DFT results

BEEF-vdW gives L21 GaVMn2 a spin magnetic moment μS on the manganese atom of 1.50 μ_B and a spin magnetic moment μS on the vanadium atom of 0.91 μ_B. As measured, it has an ordered moment of -1.28 μB (for Mn, 295 K, neutron diffraction at room temperature) and an ordered moment of 0.71 μB (for V, 295 K, neutron diffraction at room temperature). vdW-DF2 gives B20 MnSi a spin magnetic moment μS on the manganese atom of 1.01 μ_B. Measurements on it find an ordered moment of 0.4 μB (B20, for Mn, approximate, low-temperature helical phase). r²SCAN+D3 gives spinel Fe2MnO4 (remark: D3 may have made this false) a spin magnetic moment μS on the manganese atom of 3.66 μ_B and a spin magnetic moment μS on the iron atom of 3.86 μ_B. Experimentally, it has an ordered moment of 4.6 μB (spinel, for Mn, 4.2 K, tetrahedral A-site average, about 81% Mn, rest Fe, neutron diffraction) and an ordered moment of 4.6 μB (spinel, for Fe, 4.2 K, octahedral B-site average, about 90% Fe, rest Mn, neutron diffraction). r²SCAN+D3 gives braunite Mn7SiO12 (remark: D3 may have made this false) a spin magnetic moment μS on the manganese atom of 4.10 μ_B. BEEF-vdW gives pyrite-type MnS2 a spin magnetic moment μS on the manganese atom of 4.20 μ_B. Experiment gives it an ordered moment of 5 μB (for Mn, 4.2 K). PBE0 gives AlB2-type MnB2 (space group P6/mmm) a spin magnetic moment μS on the manganese atom of 3.52 μ_B. In the lab, it shows an ordered moment of 2.6 μB (for Mn, 77 K). MS2 predicts that hausmannite (Mn3O4) has a spin magnetic moment μS on the manganese atom of 3.88 μ_B. Experimentally, it has an ordered moment of 3.25 μB (hausmannite, for Mn, 4.7 K, octahedral B' site). r²SCAN0 gives MnBaF4 (space group Cmc2_1) a spin magnetic moment μS on the manganese atom of 4.24 μ_B. In experiments on it, the ordered moment is 4.8 μB (for Mn, neutron diffraction). HSE06 gives rock-salt MnO (space group Fm-3m) a spin magnetic moment μS on the manganese atom of 4.25 μ_B. In experiments on it, the ordered moment is 5 μB (for Mn, neutron diffraction). PBE+D3 gives L12 IrMn3 (space group Pm-3m) a spin magnetic moment μS on the manganese atom of 2.51 μ_B. Experimentally, IrMn3 (Pm-3m) has an ordered moment of 2.6 μB (L12 (AuCu3 type), for Mn). PBEsol gives Mn2Sc Laves phase a spin magnetic moment μS on the manganese atom of 0.55 μ_B. rev-vdW-DF2 predicts that Pb2MnO4 (space group P-421c) has a spin magnetic moment μS on the manganese atom of 2.33 μ_B. r²SCAN+D3 gives full-Heusler AlVMn2 a spin magnetic moment μS on the manganese atom of 3.23 μ_B and a spin magnetic moment μS on the vanadium atom of 1.96 μ_B. As measured, AlVMn2 (Fm-3m) has an ordered moment of 1.5 μB (for Mn, give or take 0.3, by neutron diffraction) and an ordered moment of 0.9 μB (for V, by neutron diffraction). HSE06+D3 predicts that 2-MnP4 (space group P-1) has a spin magnetic moment μS on the manganese atom of 0.00 μ_B. HSEsol gives Mn2SrAs2 (space group P-3m1) a spin magnetic moment μS on the manganese atom of 4.27 μ_B. When it is measured, the ordered moment is 3.6 μB (trigonal CaAl2Si2-type, for Mn, neutron diffraction). r²SCAN0 gives NiMn (space group P4/mmm) a spin magnetic moment μS on the manganese atom of 4.03 μ_B and a spin magnetic moment μS on the nickel atom of 1.17 μ_B. In experiments on NiMn (tetragonal, P4/mmm), the ordered moment is 4 μB (for Mn, 0 K).